Simulation summary

We ran r2SCAN on Cs<sub>2</sub>GaH<sub>4</sub>I (space group No. 121) and found that its density is 3.57 g/cm³, its energy above competing phases is 34 meV/atom and its cohesive energy is 2.47 eV/atom.
When LaPt<sub>2</sub>Si<sub>2</sub> (space group No. 139) is calculated with r2SCAN, the net moment is 0.00 μB/atom.
When YAuAl (space group No. 189) (spin-paired calculation) is calculated with r2SCAN, the density is 8.32 g/cm³, the cohesive energy is 4.58 eV/atom and the states at Fermi level is 0.52 per eV per atom.
We ran PBEsol on K<sub>2</sub>Mn<sub>3</sub>S<sub>4</sub> (space group No. 21) and found that its bipolar splitting is 0.18 eV.
We ran r²SCAN+rVV10 on Cs3Al2Cr4F21 (space group Cmcm) and found that its net moment is 0.00 μB/atom.
We ran r²SCAN with spin-orbit coupling on WSe3Br6 (space group R-3) and found that its spin splitting at the valence edge in r2SCAN is 0.000 meV, its Rashba coefficient of the valence edge in r2SCAN is 0.00 eV Å, its spin splitting at the conduction edge in r2SCAN is 0.000 meV, its Rashba coefficient of the conduction edge in r2SCAN is 0.00 eV Å and its valley splitting of the valence edge in r2SCAN is 0.000 meV.
When HCl3O5 (space group P1) is calculated with r²SCAN+D4, the energy of formation is -0.03 eV/atom.
We ran HSE06 on ThO<sub>2</sub> (space group No. 129) and found that its theoretical band gap is 3.62 eV. Experimentally, ThO2 (fluorite, Fm-3m) has a band gap of 6.0 eV.
We ran a learned potential, on a structure that the potential relaxed and DFT didn't on SmMgNS (space group No. 164) and found that its volume by a learned potential, on a structure that it relaxed and DFT didn't is 18.69 Å³ per atom, its formation energy by a learned potential, on a structure that it relaxed and DFT didn't is -1.265 eV per atom and its energy above rivals by a learned potential, on a structure that it relaxed and DFT didn't is 437 meV per atom.
We ran r2SCAN on Y<sub>4</sub>CoC<sub>2</sub>O (space group No. 194) (spin-paired calculation) and found that its volume is 16.9 Å³/atom.
We ran HSE06+D3 on CoO(OH) (space group R3m) and found that its energy of formation is -1.27 eV/atom.
We ran a test of r²SCAN's magnetic order (no splitting calculated) on spinel Cu<sub>2</sub>GeO<sub>4</sub> and found that its mean altermagnetic splitting in HSE06 is 0.000 eV.